{"formula": "trigonal YAuIn", "sg": "P31m", "case": "neutral antisite Au on the Y sublattice, 27-atom cell, chemical potentials of the pure elements", "xc": "r2SCAN+SOC", "remark": "doubtful: it includes the strain energy of another functional's geometry", "formation enthalpy [eV]": 2.78}
{"formula": "monoclinic Sc3Co2Si4", "sg": "C2/m", "case": "(010) facet, 3.9 Å thick film", "xc": "DFT (LDA)", "near-Fermi-level density of states (DOS, window half-width ≈ 0.2 eV) [states/eV per atom]": 0.848}
{"formula": "rhombohedral Zn6InGa8", "sg": "R-3", "case": "neutral missing Zn atom, calculated in a cell of 30 atoms", "xc": "DFT-HSE06", "near-Fermi-level density of states (DOS, window half-width ≈ 0.4 eV) [states/eV per atom]": 0.297}
{"formula": "tetragonal V2WSi2", "sg": "P4/mbm", "case": "(100) facet, 12.9 Å thick film", "xc": "DFT-HSE06", "calculated energy gap [eV]": 0.00}
{"formula": "Sc2AsTe", "sg": "P63/mmc", "case": "(11-20) surface, 7.8 Å film", "xc": "DFT-HSE06", "remark": "doubtful: it includes the strain energy of another functional's geometry", "γ_surf [J m-2]": 1.08}
{"formula": "Ga7P6As", "sg": "R3m", "case": "neutral Cu interstitial, 42-atom cell", "xc": "DFT-r2SCAN", "greatest distance moved by any host atom [Å]": 0.073}
{"formula": "rhombohedral LaAuCu2", "sg": "R3m", "xc": "DFT-PBEsol", "calculated energy gap [eV]": 0.00}
{"formula": "tetragonal Mn2FeCo", "sg": "I4/mmm", "case": "(100) facet, 3.4 Å thick film", "xc": "DFT-PBEsol", "γ_surf [J m-2]": 3.30}
{"formula": "In3GaP4", "sg": "P-4m2", "measured": "In0.75Ga0.25P (P63mc): band gap 1.6 eV (nanostructure, 10 K, photoluminescence assigned to band-to-band emission)", "xc": "B3PW91", "calculated largest eigenvalue gap in the neighborhood of the Fermi level [eV]": 1.838, "calculated E_LUMO − E_HOMO [eV]": 1.838}
{"formula": "CsNaZnS2", "sg": "C2/c", "xc": "DFT-r2SCAN", "electron band mass [m_e]": 0.28}
{"formula": "Fr2GeAs2", "sg": "C2/c", "case": "neutral Ge-on-As antisite, 30-atom cell", "xc": "DFT-PBEsol", "total magnetic moment per cell [μ_B]": 1, "largest local spin magnetic moment μ_spin [μ_B]": 0.242}
{"formula": "rhombohedral ScSnO2", "sg": "R-3m", "case": "neutral missing Sn atom, 28-atom cell, chemical potentials of the pure elements", "xc": "DFT (LDA)", "remark": "doubtful: it includes the strain energy of another functional's geometry", "formation enthalpy [eV]": 1.42}